Simulation summary

## AuLi2 (Immm)
PBEsol results
V/N: 14.8 Å^3/atom

## InAu2Sb (P4/mmm)
r²SCAN results
V/N: 23.0 Å^3/atom

## Mn2CoAl (F-43m), (110) in-plane biaxial strain of -1.5%
N12 results
remark: doubtful
magnetic moment per atom: 0.50 μB/atom
lab value: unstrained Mn2CoAl (F-43m): saturation moment per atom 0.4825 μB (polycrystal, spontaneous magnetisation from isotherms at 2 K up to 10 T)

## AlGa4NP4 (R3m)
PBEsol results
enthalpy of formation: -0.39 eV per atom

## Pt4CoCuAl6 (I4/mmm), (001) in-plane biaxial strain of +1%
LAK results
density of states N(E) averaged over approximately EF ± 0.4 eV: 0.340 states/eV per atom

## AuCu2Al (P4/mmm)
r²SCAN results
V/N: 13.7 Å^3/atom

## RuCo4NiGa2 (R-3m)
r²SCAN results
crystal density: 9.383 g/cm^3
mean nearest-neighbour distance: 2.446 Å
a-axis lattice constant: 4.063 Å
lattice parameter c: 19.87 Å
average distance from the Ga site to its 14 nearest neighbors: 2.651 Å

## C4H8N2S2 (C2/c)
rVV10 results
CBM effective mass: 0.98 m_0